DFT results

B2 nickel monoaluminide (Pm3̄m)
functional: LDA
volume: 11 Å³ per atom
measured: volume 11.96 Å³/atom (diffraction)

GaAlS₂Se (Cm), under biaxial strain of +1% in the (100) plane
functional: PET-OMAD-S (machine-learned potential)
lowest optical phonon at the zone centre (negative if imaginary): 79.84 cm⁻¹

Pt₃Se₄Te₂ (P3m1)
functional: HSE06+D3(BJ)
bulk modulus: 86 GPa

Al5PBi2Sb2 (R3m)
functional: HSE12s
calculated smallest direct gap: 0.399 eV
hole mass (harmonic mean over directions): 0.151 m_e